First-principles data

PBE+U predicts that the cesium rubidium vanadium fluoride Cs2RbV2F9 (P6_3/mmc) has a ΔHf of -3.20 eV per atom.
optB88-vdW predicts that the potassium mercury bismuth fluoride K2HgBiF6 (Fm-3m) (at the lattice parameters of Rb2HgBiF6) has a density of states at the Fermi energy of 0.331 states/eV per atom.
DFT (PBEsol) predicts that the cadmium cobalt oxide CdCoO3 (P4/mmm) (under an applied pressure of 6 GPa) has a total magnetic moment per atom of 0.47 Bohr magnetons per atom.
DFT (r2SCAN) predicts that the thallium indium antimonide TlInSb2 (P4/mmm) has an average DOS within approximately ±0.2 eV of the Fermi level of 0.423 states/eV per atom and a Fermi velocity averaged over the Fermi surface of 8.708 10⁵ m/s.
MACE-MPA-0 (machine-learned potential) predicts that ordered Ta0.5Nb0.5P (Pc) has an average volume per atom of 15.5 Å3/atom.
revPBE gives MnCo3 (P4/mmm) (+1% biaxial strain in the (001) plane) an average DOS within approximately ±0.2 eV of the Fermi level of 0.931 states/eV per atom, a Fermi velocity averaged over the Fermi surface of 2.280 10⁵ m/s, a spin polarisation of the electronic states near the Fermi level of -65.57 %, a largest local spin magnetic moment μ_spin of 3.292 μB, an E_strain of 1.405 meV/atom and a ⟨σ∥⟩ (tension positive) of 1.345 GPa. Measurements on unstrained Co0.75Mn0.25 (alloy, Fm-3m) find an ordered moment of 0.6 μB (for Co, average moment).
DFT (PBE) predicts that rock-salt ErSb (Fm-3m) (remark: without LO-TO splitting) has a highest-frequency Γ mode without LO–TO splitting of 132 cm^-1.
DFT (LDA) gives 1T-SnSe2 (P-3m1) (under uniaxial strain of -2.25% in the [1-100] direction, other dimensions fixed) (remark: doubtful: the gap is so narrow that the bands may be crossed or inverted) a calculated E_gap of 0.06 eV. In the lab, unstrained SnSe2 (1T layered hexagonal (trigonal), P-3m1) shows a band gap of 1.0 eV (optical absorption).
DFT (PBE) gives CaMnAsBi (I4/mmm) ((001)-plane biaxial strain: +4.5%) an average volume per atom of 25.9 Å3/atom.
DFT (PBE) gives ordered Ga0.5Al0.5Sb (Cm) (uniaxial strain ∥ [100]: +2.4%) a hole eff. mass (directional harmonic avg.) of 0.102 m_0.
DFT (PBEsol) gives γ-CuTi-type TiAg a cell length a of 2.876 Å, a lattice constant c of 8.038 Å, a calculated density of 7.776 g/cm³, a mean nearest-neighbor separation of 2.823 Å, a minimum first-shell distance around Ti of 2.769 Å and a maximum first-shell bond length around titanium of 2.894 Å. Experimentally, it has a = 2.903 Å.
PBE+D3(BJ) gives alpha-cristobalite SiO2 (P4_12_12) a Voigt–Reuss–Hill shear modulus of 40.86 GPa, an E_Hill of 82.02 GPa, a total energy with respect to the P3221 structure of 18.67 meV/atom, a Poisson's ratio from the Hill-averaged bulk and shear moduli of 0.004 and a longitudinal sound velocity vl (polycrystalline) of 5.661 km/s. When SiO2 (P41212) is measured, the shear modulus is 39.1 GPa (low cristobalite), the Young's modulus is 65.2 GPa (low cristobalite) and the Poisson's ratio is -0.164 (Hill average of Brillouin-scattering elastic constants). When SiO2 (quartz, P3121) is measured, the longitudinal speed of sound is 5970 m/s (mean over crystal orientations).
DFT (PBE) predicts that Al3BSb4 (P-43m) (uniaxial strain ∥ [001]: -3%) has a calculated density of 4.505 g/cm³, a mean nearest-neighbor separation of 2.481 Å, a minimum first-shell distance around Sb of 2.368 Å, a maximum first-shell bond length around antimony of 2.678 Å and an average strain perpendicular to the loading direction of 1.004 %.
DFT (r2SCAN) gives the Sr-Mg-Bi compound SrMg2Bi2 (P-3m1) a calculated E_gap of 1.09 eV.
SevenNet-l3i5 (machine-learned potential) predicts that the potassium thallium chloride KTlCl2 (P-3m1) has an average volume per atom of 34.0 Å3/atom.
SevenNet-l3i5 (machine-learned potential) predicts that Sc2SnO5 (Pnma) (remark: without LO-TO splitting) has a highest-frequency Γ mode without LO–TO splitting of 834 cm^-1.
HSE06@PBE gives gamma-Si3N4 ((001)-plane biaxial strain: +1.5%) a calculated minimum direct band gap of 4.455 eV. Experimentally, unstrained Si3N4 (Fd-3m) has a band gap of 4.85 eV (powder, soft X-ray emission and absorption).
DFT (PBEsol) gives GeSi4C4Sn (P3m1) (-1% biaxial strain in the (10-10) plane) an average DOS within approximately ±0.2 eV of the Fermi level of 0.138 states/eV per atom, an E_strain of 2.611 meV/atom and a ⟨σ∥⟩ (tension positive) of -3.172 GPa.
SevenNet-l3i5 (machine-learned potential) gives the calcium titanium manganese oxide Ca2TiMnO6 (Fm-3m) (remark: not the ground state) a longitudinal sound velocity vl (polycrystalline) of 8.399 km/s, a speed of sound (shear waves, polycrystal) of 4.681 km/s and a ΘD (elastic) of 692.1 K.
DFT (r2SCAN) predicts that the Ti-Mo compound TiMo (Cmmm) has a cell length a of 3.182 Å, a unit-cell edge length b of 4.665 Å, a lattice constant c of 4.273 Å, a calculated density of 7.530 g/cm³ and a mean nearest-neighbor separation of 2.664 Å.
DFT (PBE) predicts that a 2D sheet of TeMoO6 (at the lattice parameters of WMoO6) (remark: doubtful) has an average DOS within approximately ±0.2 eV of the Fermi level of 0.200 states/eV per atom.
DFT (r2SCAN) gives BaScBO3F2 (P-62c) an elastic tensor component C13 of 35.65 GPa, an elastic tensor component C33 of 97.22 GPa and an elastic tensor component C44 of 40.13 GPa.
DFT (PBE) gives TaNbAsP (Imm2) (+1% biaxial strain in the (100) plane) a Fermi velocity averaged over the Fermi surface of 3.549 10⁵ m/s, an E_strain of 2.907 meV/atom and a ⟨σ∥⟩ (tension positive) of 2.925 GPa.
PET-MAD-S 1.6 (machine-learned potential) gives HfCd2 (P63/mmc) (-1% biaxial strain in the (0001) plane) an average volume per atom of 20.4 Å3/atom.
PET-OMAD-S (machine-learned potential) predicts that the tungsten gallium sulfide W4GaS8 (F-43m) ((001)-plane biaxial strain: +1.5%) has an average volume per atom of 17.6 Å3/atom.
DFT (PBEsol) gives the ruthenium cobalt palladium silicide RuCo2PdSi8 (Pmmm) an average volume per atom of 13.8 Å3/atom.
DFT (r2SCAN) predicts that CoCuSbP (P3m1) (-1% biaxial strain in the (11-20) plane) has an average volume per atom of 15.5 Å3/atom.
rev-vdW-DF2 predicts that PbGe2SnTe5 (P3m1) has a ΔHf of -0.15 eV per atom.
DFT (PBEsol) gives the chromium manganese oxide CrMnO4 (Cmmm) (under an applied pressure of 15 GPa) a maximum first-shell bond length around oxygen of 1.851 Å and a ΔV/V0 of -5.164 %.
DFT (PBE) gives the rhenium oxide ReO3 (P6_322) ((0001)-plane biaxial strain: -3%) a min. optical phonon freq. at Γ (imag. as negative) of 195.1 cm^-1.
DFT (LDA) gives ordered Ga0.5Al0.5As0.5Sb0.5 (R3m) an average volume per atom of 25.0 Å3/atom.
PW91 gives LaMnPS (P4/nmm) (under an applied pressure of 12 GPa) an average DOS within approximately ±0.2 eV of the Fermi level of 0.437 states/eV per atom, a spin polarisation of the electronic states near the Fermi level of -2.68 % and a largest local spin magnetic moment μ_spin of 1.667 μB.